DFT results

V5WRu2 (I4/mmm) | r2SCAN | spectral reflectance R(λ) at 450 nm 59 % | spectral reflectance R(λ) at 550 nm 59 % | spectral reflectance R(λ) at 633 nm 56 % | spectral reflectance R(λ) at 650 nm 56 %
Sc3Ni4Zn (R-3m) | r2SCAN | real part of the dielectric constant at a wavelength of 633 nm -2.2 | imaginary part of the dielectric function at 633 nm 10
Ba4Y2Cu6NiO15 (Cm) | r²SCAN+U | mean Bader atomic volume of barium 22.1 Å³ | mean Bader atomic volume of yttrium 11.9 Å³ | mean Bader atomic volume of copper 11.1 Å³ | mean Bader atomic volume of nickel 9.0 Å³ | mean Bader atomic volume of oxygen 12.5 Å³
LaCoAl (Pbcm) | r2SCAN | electron occupation of the 3p subshell per aluminum atom 2.2 | Al 3p-band center vs. EF (occupied states) -2.68 eV
Rb2N3 (Fdd2) | r²SCAN+rVV10 | nearest-neighbour N–N distance 1.18 Å | minimum Rb–N interatomic distance 2.96 Å
La4RuBi2 (I4/mmm) | r²SCAN+rVV10 | Bi NQCC (absolute value) 159 MHz | highest Bi NQR frequency 26.6 MHz
Rb4Ag2BiAs (Amm2) | r2SCAN | r²SCAN energy gap without spin-orbit interaction 1.34 eV
PbYbF5 (C2/c) | r2SCAN | cell volume per atom 13.7 Å³/atom
Pd3Pt4Ag2 (P3m1) | r2SCAN | mean Bader atomic volume of palladium 14.9 Å³ | mean Bader atomic volume of platinum 16.5 Å³ | mean Bader atomic volume of silver 15.3 Å³
ScMgRhSn (F-43m), 119Sn Mössbauer parameters | r2SCAN | Sn Mössbauer isomer shift with respect to CaSnO3 or SnO2 1.34 mm/s | tin quadrupole splitting Δ 0.00 mm/s
Y2CuSn (P21/m) | r2SCAN | density of states at the Fermi level 0.45 per eV per atom
LiTl2SnBr5 (Cmc2_1) | r²SCAN+rVV10 shifted to the HSE06 gap | refractive index na at 589 nm 2.37 | refractive index nb at 589 nm 2.31 | n (E ∥ c, λ = 589 nm) 2.30
CsTlCdCl6 (P312) | r²SCAN+rVV10 shifted to the HSE06 gap | n∞ 1.73 | high-frequency dielectric constant 3.00 | n(589 nm) 1.77 | birefringence in the long-wavelength limit 0.008 | birefringence at a wavelength of 589 nm 0.011 | constringence 24
Li8As2Po (Immm) | r2SCAN | mean Bader atomic volume of lithium 3.9 Å³ | mean Bader atomic volume of arsenic 50.3 Å³ | mean Bader atomic volume of polonium 56.0 Å³
CaCuCrSe3 (P2_1/m) | r2SCAN | largest local spin moment inside an integration sphere 2.94 Bohr magnetons
MnFeRhAl (P-4m2) | r2SCAN | minimum Fe–Al interatomic distance 2.56 Å | minimum Mn–Fe interatomic distance 2.56 Å | minimum Mn–Rh interatomic distance 2.57 Å | minimum Rh–Al interatomic distance 2.57 Å
KHI (R3m) | r²SCAN+rVV10 | mean Bader atomic volume of potassium 22.1 Å³ | mean Bader atomic volume of hydrogen 7.8 Å³ | mean Bader atomic volume of iodine 58.9 Å³
C24H24N4O4Si (P-1) | r²SCAN+rVV10 | cell volume per atom 9.4 Å³/atom
TlCrSnS4 (Pm) | r²SCAN+rVV10 | hole effective mass at 3° from the c* axis 0.51 mₑ | mh* along b 1.8 mₑ | mh at 3° to [100] 3.5 mₑ
In6PoO12 (R-3) | r2SCAN | distance to the convex hull 30 meV per atom | cohesive energy per atom 4.27 eV/atom | density 7.51 g/cm³ | E_form (SOC) -1.566 eV/atom
CeOBr2 (P6_3/mmc) | r²SCAN+rVV10 | energy separation ΔE to the next valence band 0.00 eV
strontium dioxide (SrO2) (I4/mmm) | r2SCAN | mean Bader atomic volume of strontium 15.6 Å³ | mean Bader atomic volume of oxygen 13.1 Å³
Cu14ZnAl (Amm2) | r2SCAN | nearest-neighbour Cu–Cu distance 2.52 Å | minimum Cu–Zn interatomic distance 2.53 Å | minimum Cu–Al interatomic distance 2.54 Å
NdAgP4O12 (P2_1/c) | r2SCAN | cell volume per atom 13.3 Å³/atom [experimental value: volume 13.23 Å³/atom (diffraction)]
K4GeO3(NH2)2 (P21/c) | r2SCAN | me* at 5° from the ab-plane normal 0.45 mₑ | me*[010] 0.49 mₑ | effective electron mass at 5° to the a direction 0.53 mₑ
Ni3AgSi6 (R-3m) | r2SCAN | worst-axis ρ0λ 65.1 ×10⁻¹⁶ Ω m²
Ti6Co5 (Cmmm) | r2SCAN | cell volume per atom 14.0 Å³/atom
Sr3Ca5 (R-3m) | r2SCAN | cell volume per atom 48.1 Å³/atom
PaPoO (P4/nmm) | r²SCAN+rVV10 | minimum Pa–O interatomic distance 2.36 Å | minimum Pa–Po interatomic distance 3.30 Å
Fe10ZnAl5 (I422) | r2SCAN | principal component of the electric field gradient at the zinc site -1.91 ×10²¹ V/m² | ηQ(Zn) 0.08 | Zn NQCC (absolute value) 5.63 MHz | highest Zn NQR frequency 1.69 MHz
Cs3GeCl6 (P2_1/c) | r²SCAN+rVV10 | E_form -1.78 eV/atom
TiTeSe (P2/m) | r²SCAN+rVV10 | plasma frequency ωp 1.70 eV | Fermi-surface rms average of vF 3.05 ×10⁵ m/s | ρ0λ product 56.3 ×10⁻¹⁶ Ω m² | min. plasma freq. 0.85 eV | maximum plasma energy ħω_p 2.06 eV | figure of merit ρλ along the optimal transport axis 39.6 ×10⁻¹⁶ Ω m²